{"formula": "Ba2ReH7", "sg": "Cm", "xc": "DFT-PBEsol", "remark": "without LO-TO splitting", "highest-frequency Γ mode without LO–TO splitting [1/cm]": 2001}
{"formula": "SrYAu2Ga2", "sg": "P-3m1", "xc": "DFT-PBEsol", "remark": "without LO-TO splitting", "highest-frequency Γ mode without LO–TO splitting [1/cm]": 190}
{"formula": "Mo2WS2Se4", "sg": "Cm, #8", "xc": "GFN1-xTB (tight binding)", "remark": "without LO-TO splitting", "highest-frequency Γ mode without LO–TO splitting [1/cm]": 379}
{"formula": "Mn4PdCo3", "sg": "Im-3m, #229", "case": "on the lattice of Co3NiMn4", "xc": "DFT-r2SCAN", "remark": "without LO-TO splitting", "highest-frequency Γ mode without LO–TO splitting [1/cm]": 354}
{"formula": "Al2AsSb", "sg": "R3m", "xc": "DFT-PBEsol", "remark": "without LO-TO splitting", "highest-frequency Γ mode without LO–TO splitting [1/cm]": 355}
{"formula": "Bi2Se2Te", "sg": "I4/mmm, #139", "xc": "SevenNet-0 (machine-learned potential)", "remark": "doubtful: it relaxed to a cell whose proportions differ from the given one's by over 8%; without LO-TO splitting", "highest-frequency Γ mode without LO–TO splitting [1/cm]": 172, "lab value": "Bi2Se2Te (alloy, rhombohedral tetradymite, mixed Se/Te outer layers, R-3m): highest zone-centre phonon 165 cm⁻¹ (Raman spectroscopy)"}
{"formula": "AgYSe2", "sg": "P-3m1, #164", "xc": "DFT-r2SCAN", "remark": "without LO-TO splitting", "highest-frequency Γ mode without LO–TO splitting [1/cm]": 205}
{"formula": "Cs2GeCl2I2", "sg": "I4/mmm", "xc": "DFT-r2SCAN", "remark": "without LO-TO splitting", "highest-frequency Γ mode without LO–TO splitting [1/cm]": 140}
{"formula": "Al3Ag2", "sg": "P-3m1, #164", "xc": "DFT-HSE06", "remark": "without LO-TO splitting", "highest-frequency Γ mode without LO–TO splitting [1/cm]": 290}
{"formula": "IrCrTa2", "sg": "P4/mmm, #123", "case": "-3.6% biaxial strain in the (001) plane, other dimensions held", "xc": "DFT-r2SCAN", "remark": "without LO-TO splitting", "highest-frequency Γ mode without LO–TO splitting [1/cm]": 310}
{"formula": "MnAlSi", "sg": "Pnma", "xc": "PET-OMat-S (machine-learned potential)", "remark": "without LO-TO splitting", "highest-frequency Γ mode without LO–TO splitting [1/cm]": 503}
{"formula": "ScAlCO", "sg": "R-3m", "xc": "DFT-PBEsol", "remark": "without LO-TO splitting", "highest-frequency Γ mode without LO–TO splitting [1/cm]": 737}